First-principles data

## SnInNaO4 [Pmc2_1]
HSE06 results
net magnetization: 0.00 μB per atom

## Nb12Mn3Sn [Fm-3]
r2SCAN results
G: 87 GPa
tensile modulus: 221 GPa

## Ni12AlO26 [R-3], double counting: following, bands: r2scan, kelvin: 600
r2SCAN+DMFT at 600 K, paramagnetic results
gap in the paramagnetic DMFT spectral function: 0.0 eV
DMFT mass enhancement 1/Z: 1.08
γ_DMFT per f.u.: 49.5 mJ/(mol K²)
largest long-lived local moment along one axis in paramagnetic DMFT: 0.02 μB
maximum DMFT instantaneous local moment √⟨m_z²⟩: 1.18 μB

## Ni2Fe3 [C2/m]
PBEsol results
V/N: 10.9 Å³/atom

## Hf2Se5 [Pmm2]
r2SCAN+rVV10 results
formation energy: -1.24 eV/atom

## Sr4ON2 [Pnma]
r2SCAN results
theoretical density: 4.71 g/cm^3
energy above the convex hull of competing phases: 118 meV atom⁻¹
cohesive energy: 4.02 eV/atom

## FeCuAc2O6 [I4/m]
derived from the RPA on the spins' coupling (on r2SCAN+U's orbitals) results
absolute RPA energy difference between the ferromagnetic state and the lowest-energy competing magnetic order: 508 meV per magnetic atom

## Ga6Se [P-1]
r2SCAN results
net magnetization: 0.00 μB per atom

## ZnSnSiO5 [Pcca]
r2SCAN+rVV10 results
V/N: 12.6 Å³/atom

## HfO5C2 [Pnma]
r2SCAN+rVV10 results
V/N: 9.9 Å³/atom

## Sr2YF7 [P-1]
r2SCAN results
theoretical density: 4.58 g/cm^3
energy above the convex hull of competing phases: 20 meV atom⁻¹
cohesive energy: 5.72 eV/atom

## Fe3O2F5 [P2_1/c]
r2SCAN+U results
G: 37 GPa
tensile modulus: 99 GPa

## Ta8Mn7In5 [P4/mmm]
r2SCAN results
net magnetization: 0.00 μB per atom

## ReV8Ge (100) surface [P2/m]
PBEsol results
specific surface energy: 2.65 J m⁻²

## Ag3K3As2 [R-3m]
HSE06 results
computed lowest direct bandgap: 1.63 eV

## YNiO(BO3) [P1]
r2SCAN+U results
theoretical density: 4.72 g/cm^3
energy above the convex hull of competing phases: 102 meV atom⁻¹

## InGd3O6 [R-3]
r2SCAN results
theoretical density: 7.53 g/cm^3
energy above the convex hull of competing phases: 8 meV atom⁻¹
cohesive energy: 6.40 eV/atom

## WScP2 [P3]
r2SCAN+rVV10 results
theoretical density: 7.19 g/cm^3
energy above the convex hull of competing phases: 92 meV atom⁻¹
cohesive energy: 5.91 eV/atom
DOS at the Fermi level: 0.31 per eV per atom

## ordered Sc0.4Ga0.6N [P2/m]
r2SCAN results
theoretical density: 5.34 g/cm^3
energy above the convex hull of competing phases: 208 meV atom⁻¹
cohesive energy: 5.11 eV/atom

## AuPd3Ni2 [Pmma]
r2SCAN results
remark: the magnetic order is undecided
largest site-resolved magnetic moment: 0.93 μB
volume magnetization μ_0M: 0.00 T
magnitude of the spin polarisation P at the Fermi energy: 0.00 %
min(E_non-FM) − E_FM: -1 meV per magnetic atom

## Sn3PtTa2 [P-3m1]
r2SCAN results
net magnetization: 0.00 μB per atom

## SnCu2PS4F [P2_1]
r2SCAN+rVV10 results
V/N: 20.3 Å³/atom

## InCr2Ti4Ge [P-4m2]
r2SCAN results
bulk modulus K: 107 GPa

## vanadium nitride (10-14) surface [P6_3/mmc]
r2SCAN results
specific surface energy: 3.02 J m⁻²

## Ti3HfO5 [P-1]
r2SCAN+U results
formation energy: -2.90 eV/atom

## IrAuO2 [R-3m]
r2SCAN results
V/N: 13.2 Å³/atom

## AlFe2NbC2 (10-10) surface [P6_3/mmc], without spin polarization
PBEsol results
specific surface energy: 2.11 J m⁻²

## Sn3Hf5Ba [C2/m]
r2SCAN results
computed E_g: 0.00 eV

## Fe2BaTeO6 [Cmc2_1]
r2SCAN results
G: 32 GPa
tensile modulus: 84 GPa

## alpha-gallium oxide
r2SCAN results
G: 104 GPa
tensile modulus: 271 GPa
experiment: Ga2O3 (C2/m): shear modulus = 79.9 GPa (single crystal, resonant ultrasound spectroscopy); Ga2O3 (R-3c): Young's modulus = 283.4 GPa (film, (0001) face, nanoindentation)

## LiMgIrH6 [P-31c]
r2SCAN results
net magnetization: 0.00 μB per atom

## TiSr2SiO6 [C2]
r2SCAN results
formation energy: -3.27 eV/atom